WC predicts that Fe3CoMnNi (P4mm) (+3.6% shear strain between [001] and [110]) (remark: doubtful) has a net moment of 0.89 μB/atom.

DFT (r2SCAN) gives Hg2SnSe2Te (#139) (constrained to the Pb2SnSe2Te lattice) a density of states within about 0.2 eV of the Fermi level of 0.300 states/eV per atom.

DFT (r2SCAN) predicts that InAl4Sb5 (R3m) (at 3 GPa) has a hole mass (harmonic mean over directions) of 0.220 m_e.

DFT (r2SCAN) gives vysotskite (PdS) (#84) (P = 3 GPa) a change in volume of -2.233 %.

DFT-PBEsol gives MoPb2 (P6422) (-0.75% uniaxial strain along [1-100]) a mean transverse strain of 0.229 %.

PET-OMAD-S+D3(BJ) (machine-learned potential) gives ZrSiC2 (P63mc) a volume of 12.9 Å³/atom.

DFT (r2SCAN) predicts that 21R-SiC (R3m) has a density of states within about 0.4 eV of the Fermi level of 0.167 states/eV per atom.

As measured, ZrFe2 (Fd-3m) has a volume of 14.83 Å³/atom (diffraction). DFT-PBEsol predicts that C15 ZrFe2 has a volume of 13.9 Å³/atom.

PW91 predicts that a two-dimensional crystal of GeSe2 has a lowest optical phonon at the zone centre (negative if imaginary) of 103.1 cm⁻¹.

hybrid DFT (HSE06) predicts that Mg2SnGeO6 (R3) (at 4 GPa) has a calculated band gap of 5.14 eV.

PET-MAD-S 1.6 (machine-learned potential) gives β-SnS (Cmcm) (remark: doubtful: it includes the strain energy of another functional's geometry) an energy relative to the Pnma structure of 25.40 meV/atom.

DFT (LDA) predicts that NaLiSe2 (#194) (remark: doubtful: the gap is so narrow that the bands may be crossed or inverted) has a calculated smallest direct gap of 0.230 eV.

PBE+D3(BJ) gives GaAlAs2 (#156) (-1.6% (0001) biaxial strain) a volume of 22.3 Å³/atom.

HSEsol predicts that a two-dimensional crystal of SbVC2 has a calculated band gap of 0.90 eV.

GFN1-xTB (tight binding) predicts that brookite (TiO2) ((001)-plane biaxial strain: +2.4%, cell clamped out of plane) has an energy relative to the unstrained cell of 11.06 meV/atom and a mean in-plane stress, positive in tension of 7.297 GPa.

Measurements on MoSe2 (R3m) find an optical gap of 1.54 eV (nanostructure, 1 layer, photoluminescence). GFN1-xTB (tight binding) predicts that 3R-MoSe2 (#160) (remark: doubtful: it relaxed to a cell whose proportions differ from the given one's by over 8%) has a calculated band gap of 1.00 eV.

DFT-PBEsol gives Fe7CoPtNi5 (P4mm) a net moment of 1.65 μB/atom.

WC predicts that PtNi2Cu (#187) has a density of states within about 0.2 eV of the Fermi level of 1.456 states/eV per atom, a mean Fermi velocity of 2.429 10⁵ m/s, a spin polarisation near the Fermi level of -68.00 % and a largest spin moment on one atom of 0.603 μB.

DFT-PBEsol gives SnGe3Si2N8 (#6) (uniaxially strained by -1% along [100]) an energy relative to the unstrained cell of 0.721 meV/atom and a uniaxial stress, positive in tension of -1.742 GPa.

SevenNet-0 (machine-learned potential) predicts that theta-TaN (-1.5% (0001) biaxial strain) has a lowest optical phonon at the zone centre (negative if imaginary) of 430.6 cm⁻¹.

When Si0.75Ge0.25 (diamond-type random alloy, Fd-3m) is measured, the highest zone-centre phonon is 502 cm⁻¹ (film, 300 K, Raman scattering). PET-OMat-S (machine-learned potential) gives GeSi3 (#156) (+1% (10-10) biaxial strain) (remark: without LO-TO splitting) a top optical phonon of 477 cm-1.

DFT-PBE predicts that VNbO4 (#109) (ferromagnetic) has a density of states within about 0.4 eV of the Fermi level of 0.358 states/eV per atom, a spin polarisation near the Fermi level of 90.44 % and a largest spin moment on one atom of 1.960 μB.

r2SCAN+rVV10 gives Sc2Ge2Te5 (P-3m1) a calculated smallest direct gap of 0.780 eV.

DFT-PBEsol gives alpha-LiBi a mean Fermi velocity of 13.71 10⁵ m/s.